DFT results

SrV₂O₁₀P₂ (Fdd2) | r2SCAN+U | volume: 12 Å³ per atom; vs measured: volume 11.50 Å³/atom (293 K, diffraction)
Sn₄NiLu (010) surface (Cmmm), top layer half a plane of Sn, then Ni and, on the other side, top layer half a plane of Sn, then Lu | r²SCAN | mean surface energy: 0.80 J/m² | mean tensile surface stress averaged over directions: 1.9 N/m
Zr₃InN₂ (101̄0) surface (P6₃/mmc), top layer 0.5 In (out of InZr), then Zr (out of ZrN), N (out of ZrN), In₀.₅Zr (out of InZr) and ZrN | r²SCAN | work function: 3.4 eV
Ruddlesden-Popper strontium orthostannate (I4/mmm) | r2SCAN with HSE06 band edges | p type limit above valence band: 0.97 eV
h-boron nitride, C-on-N substitution (C_N) | r2SCAN+rVV10 with HSE06 band edges (remark: further charges may be stable) | transition level above valence band (0/-1): 2.54 eV | transition level below conduction band (0/-1): 2.98 eV
Sn₂Ba₃P₄ (101̄) surface (P2₁/c), top layer Sn, then P | r2SCAN+rVV10 | surface energy: 0.6 J/m²
sulvanite-type Cu3VTe4 (P-43m), neutral Cu vacancy, Cu-rich | r2SCAN+rVV10 | unrelaxed formation energy: 0.95 eV
cubic scandium oxide, O vacancy defect paired with an Al-on-Sc substitution (Vac_O–Al_Sc) | HSE06 | binding energy (positive if they attract) (Fermi level at the host's own trapped hole's level): 0.31 eV | binding energy (positive if they attract) (Fermi level at mid-gap): 0.61 eV | binding energy (positive if they attract) (Fermi level at the conduction band's bottom): -0.06 eV | binding energy (positive if they attract) (between neutral defects): 0.07 eV
Hf3Al3C5 (P63/mmc), dilute Mo solute | r²SCAN (remark: it replaces Hf) | heat of solution at saturation: 0.56 eV | change of volume: -4.5 Å³ per solute atom
RhNb (001) surface (Pmma), top layer Rh, then 2 Nb | r²SCAN | surface energy: 2.4 J/m²
33R-silicon carbide (112̄0) surface, top layer SiC, then SiC, from the bulk band edges | HSE06 | electron affinity: 3.6 eV; vs measured: SiC (phase not stated): electron affinity 4 eV
EuPt4In (F-43m), (100) surface, ending in half a plane of Eu over 2 Pt | r²SCAN | tensile surface stress averaged over directions: 2.0 N/m
xenotime erbium phosphate, Mg-on-Er substitution (Mg_Er), growth conditions giving the lowest defect formation energy | r2SCAN with HSE06 band edges (remark: further charges may be stable) | formation energy with Fermi level in mid gap: -0.63 eV
Zr₉S₂ (110) surface (I4₁/amd), top layer 2 Zr, then 2 Zr | r²SCAN | work function: 3.4 eV
Cd₃MgTe₄ (Amm2), Mg vacancy defect (Vac_Mg) | r2SCAN+rVV10 with HSE06 band edges (remark: further charges may be stable) | transition level above valence band (-1/-2): 0.84 eV | transition level below conduction band (-1/-2): 1.07 eV
Mg17Al12 (I-43m), dilute Mn solute | r²SCAN (remark: it replaces Al) | heat of solution at saturation: 0.96 eV | change of volume: -3.1 Å³ per solute atom | solute moment: 3.7 μB
Bi₃AsSe₃ (101̄) surface (P2₁/m), top layer half a plane of Bi, then Se, half a plane of As, half a plane of Bi and Bi, from the bulk band edges | HSE06 | electron affinity: 3.7 eV
KYbB₄H₁₆ (110) surface (C2/c), top layer half a plane of K, then 4 H, from the bulk band edges | HSE06 | electron affinity: 3.9 eV
bcc niobium (211) surface, top layer half a plane of Nb, then Nb | r²SCAN | outer atoms move out from slab middle (Nb): -0.30 Å
BiMg₂O₆P (Pnma), antisite Bi on the Mg sublattice (Bi_Mg), on the 4c site with fractional coordinates (0.41, 0.25, 0.8) | r2SCAN with HSE06 band edges (remark: further charges may be stable) | zero phonon line (hole capture at charge -1): 4.14 eV | relaxation energy (hole capture at charge -1): 1.08 eV | mean phonon energy (hole capture at charge -1): 43 meV | lower bound on the Huang Rhys factor (hole capture at charge -1): 24.8 | classical barrier to nonradiative capture (hole capture at charge -1): 2.18 eV | emission peak if radiative (hole capture at charge -1): 3.06 eV
SnHgCu₂Se₃S (Cm), Sn vacancy defect (Vac_Sn) | r2SCAN with HSE06 band edges (remark: further charges may be stable) | unpaired electrons (charge +2): 0.00 | unpaired electrons (charge +1): 1
Mg6SeS5 (C2/m), (111) surface, ending in Mg2S2 over Mg2SeS, from the bulk band edges | r²SCAN | electron affinity: 2.4 eV
hexagonal gallium nitride, F-on-N substitution paired with a C-on-N substitution (F_N–C_N) | HSE06 | binding energy (positive if they attract) (Fermi level at mid-gap): 1.03 eV | binding energy (positive if they attract) (Fermi level at the conduction band's bottom): 0.33 eV | binding energy (positive if they attract) (between neutral defects): 2.41 eV
Ta₆Mg₃O₁₁ (0001) surface (P3̄m1), top layer Mg, then 3 O, from the bulk band edges | r²SCAN | electron affinity: 2.6 eV